Q: What does GGA-PBEsol give for a Fe_Co center (site 2 of 3) in cobalt aluminum germanide Co5Al4Ge (P4/mmm) (1/20 substitution)?
A: The a-axis lattice constant is 2.838 angstrom, the c-axis length is 14.10 angstrom, the average distance from the dopant site to its 8 nearest neighbors is 2.434 angstrom and the change in average atomic volume is -0.003 %.

Q: What does r²SCAN give for the Hf-Ti-Mo-Co compound HfTiMoCo (F-43m)?
A: The a-axis lattice constant is 6.270 angstrom.

Task: estimate the r²SCAN result for the Ca-Ag-Al compound Ca3Ag2Al7 (R-3m).
Answer: a-axis lattice constant 5.601 angstrom and c-axis length 26.73 angstrom
In the lab, Ca3Ag2Al7 (R-3m) shows a = 5.614, c = 26.788 Å (diffraction).

Q: What does r²SCAN give for the yttrium aluminum carbide YAlC (Cmcm)?
A: The a-axis lattice constant is 3.405 angstrom, the unit-cell parameter b is 11.44 angstrom, the c-axis length is 5.048 angstrom, the theoretical density is 4.322 g/cm³, the mean NN distance is 2.193 angstrom and the separation of the closest pair of atoms is 2.060 angstrom.

Q: What does r²SCAN give for Fe substituting for Co (next to 8 Al) in Co4Al3Ge (Pmmm) (1 in 16) (remark: doubtful)?
A: The a-axis lattice constant is 2.853 angstrom, the unit-cell parameter b is 4.010 angstrom, the c-axis length is 8.015 angstrom, the average distance from the dopant site to its 8 nearest neighbors is 2.448 angstrom and the change in average atomic volume is 0.144 %.

Task: estimate the r²SCAN result for CoPdGe2Si2 (R3m).
Answer: a-axis lattice constant 3.954 angstrom and c-axis length 20.13 angstrom

Q: What does r²SCAN give for a Co_Mn center in strontium manganese fluoride SrMnF5 (C2/c) (1/4 substitution) (remark: not the ground state)?
A: The a-axis lattice constant is 9.337 angstrom, the unit-cell parameter b is 6.594 angstrom, the c-axis length is 8.065 angstrom, the average distance from the dopant site to its 6 nearest neighbors is 1.930 angstrom and the change in average atomic volume is -0.534 %.

Q: What does r²SCAN give for a Mg_Li center in lithium lutetium nickel germanide LiLuNiGe (F-43m) (1/8 substitution)?
A: The a-axis lattice constant is 6.198 angstrom, the average distance from the dopant site to its 8 nearest neighbors is 2.741 angstrom and the change in average atomic volume is 1.537 %.

Task: estimate the r²SCAN result for Li4OsH6 (R-3c).
Answer: a-axis lattice constant 8.201 angstrom and c-axis length 10.08 angstrom

Q: What does r²SCAN give for a Sb_P center (next to 4 In) in In3Ga4P4As3 (R3m) (1/12 substitution)?
A: The a-axis lattice constant is 4.074 angstrom, the c-axis length is 70.24 angstrom, the average distance from the dopant site to its 4 nearest neighbors is 2.728 angstrom and the change in average atomic volume is 1.628 %.

Task: estimate the r²SCAN result for the potassium platinum arsenide K2PtAs2 (C2/c).
Answer: a-axis lattice constant 6.437 angstrom, unit-cell parameter b 14.29 angstrom and c-axis length 6.126 angstrom

Task: estimate the HSE result for a Pb_As center (site 1 of 2) in Rb2As2SSe3 (P1) (1/8 substitution).
Answer: a-axis lattice constant 6.843 angstrom, unit-cell parameter b 6.945 angstrom, c-axis length 7.008 angstrom, average distance from the dopant site to its 4 nearest neighbors 2.892 angstrom and change in average atomic volume 3.164 %

Q: What does r²SCAN give for N substituting for C (site 3 of 8) in Ti3Si5C8 (Pm) (1 in 16)?
A: The a-axis lattice constant is 5.480 angstrom, the unit-cell parameter b is 3.158 angstrom, the c-axis length is 10.42 angstrom, the average distance from the dopant site to its 4 nearest neighbors is 1.928 angstrom and the change in average atomic volume is -0.710 %.

Q: What does r²SCAN give for a Cs_Rb center (site 1 of 2) in rubidium molybdenum arsenide Rb2Mo3As3 (P-6m2) (1/8 substitution)?
A: The a-axis lattice constant is 10.54 angstrom, the c-axis length is 4.448 angstrom, the average distance from the dopant site to its 6 nearest neighbors is 3.763 angstrom and the change in average atomic volume is 0.852 %.

Q: What does r²SCAN give for the Ba-Sr-Pd compound BaSr2Pd (Cmcm)?
A: The a-axis lattice constant is 4.342 angstrom, the unit-cell parameter b is 14.47 angstrom, the c-axis length is 10.67 angstrom, the theoretical density is 4.151 g/cm³, the mean NN distance is 3.195 angstrom and the separation of the closest pair of atoms is 3.152 angstrom.

Task: estimate the r²SCAN result for the Ta-Fe-Sn compound Ta2Fe3Sn (P63/mmc).
Answer: a-axis lattice constant 4.960 angstrom and c-axis length 8.363 angstrom

Q: What does r²SCAN give for Hf2Se (P63/mmc)?
A: The a-axis lattice constant is 3.444 angstrom, the c-axis length is 12.20 angstrom, the theoretical density is 11.56 g/cm³, the mean NN distance is 2.752 angstrom and the separation of the closest pair of atoms is 2.752 angstrom.
Experimentally, it has a = 3.44, c = 12.32 Å (anti-2Ha-NbS2 type).

Q: What does r²SCAN give for rock-salt MnN (Fm-3m) (remark: not the ground state)?
A: The a-axis lattice constant is 4.195 angstrom.

Q: What does r²SCAN give for a Pb_In center (site 1 of 2) in strontium indium oxide Sr9In3O2 (P-3) (1/9 substitution)?
A: The a-axis lattice constant is 7.472 angstrom, the c-axis length is 9.164 angstrom, the average distance from the dopant site to its 12 nearest neighbors is 3.717 angstrom and the change in average atomic volume is -0.301 %.

Task: estimate the r²SCAN result for Pd substituting for Ru in Nb4VRu (P4/mmm) (1 in 4).
Answer: a-axis lattice constant 3.215 angstrom, c-axis length 9.621 angstrom, average distance from the dopant site to its 8 nearest neighbors 2.794 angstrom and change in average atomic volume 0.589 %

Q: What does r²SCAN give for a Ga_Si center (site 4 of 6) in Si2CGe (Cm) (8.33% Ga-doped)?
A: The a-axis lattice constant is 12.82 angstrom, the unit-cell parameter b is 3.447 angstrom, the c-axis length is 8.579 angstrom, the average distance from the dopant site to its 2 nearest neighbors is 2.096 angstrom and the change in average atomic volume is 0.377 %.

Q: What does r²SCAN give for Ir3Co5 (I4/mmm)?
A: The a-axis lattice constant is 5.272 angstrom and the c-axis length is 7.199 angstrom.

Q: What does r²SCAN give for a Pt_Ge center in Ge2N2O (Cmc21) (1/12 substitution)?
A: The a-axis lattice constant is 9.406 angstrom, the unit-cell parameter b is 5.795 angstrom, the c-axis length is 5.115 angstrom, the average distance from the dopant site to its 4 nearest neighbors is 1.977 angstrom and the change in average atomic volume is 0.837 %.

Q: What does r²SCAN give for the Zn-Al compound Zn4Al3 (P63/m)?
A: The a-axis lattice constant is 7.317 angstrom and the c-axis length is 4.608 angstrom.

Q: What does GGA-PBEsol give for a Ga_Cd center in CdHgSTe (Cm) (12.5% Ga-doped, at a (11-20) biaxial strain of +1.5% (ordered structure's axes))?
A: The a-axis lattice constant is 7.673 angstrom, the unit-cell parameter b is 4.291 angstrom, the c-axis length is 7.280 angstrom, the average distance from the dopant site to its 4 nearest neighbors is 2.495 angstrom and the change in average atomic volume is -0.097 %.

Q: What does r²SCAN give for a Cu_Mg center (5-fold site) in magnesium boronitride (P4/mmm) (1/24 substitution)?
A: The a-axis lattice constant is 3.081 angstrom, the c-axis length is 7.816 angstrom, the average distance from the dopant site to its 5 nearest neighbors is 2.283 angstrom and the change in average atomic volume is -0.624 %.

Q: What does r²SCAN give for an Al_In center in copper indium chloride CuInCl4 (I-4) (20% Al-doped) (remark: doubtful: two programs disagree under PBEsol)?
A: The a-axis lattice constant is 5.440 angstrom and the change in average atomic volume is -1.278 %.

Task: estimate the r²SCAN result for In substituting for Ge in Ta6AlGe (Pm-3) (1 in 4).
Answer: a-axis lattice constant 5.185 angstrom, average distance from the dopant site to its 12 nearest neighbors 2.986 angstrom and change in average atomic volume 1.299 %

Task: estimate the GGA-PBEsol result for the Co-Cu compound Co3Cu5 (R-3m).
Answer: a-axis lattice constant 2.475 angstrom and c-axis length 49.67 angstrom

Q: What does r²SCAN give for a Ba_Ca center in CaNi2P2O8 (R-3) (1/4 substitution)?
A: The a-axis lattice constant is 4.750 angstrom, the c-axis length is 21.96 angstrom, the average distance from the dopant site to its 12 nearest neighbors is 2.905 angstrom and the change in average atomic volume is 3.844 %.

Task: estimate the r²SCAN result for the Hf-Rh-Cu-Al compound Hf3RhCu2Al3 (P31m).
Answer: a-axis lattice constant 6.476 angstrom and c-axis length 4.053 angstrom

Q: What does r²SCAN give for the Ti-Co-Al compound Ti3Co2Al3 (P-62m)?
A: The a-axis lattice constant is 6.735 angstrom and the c-axis length is 2.948 angstrom.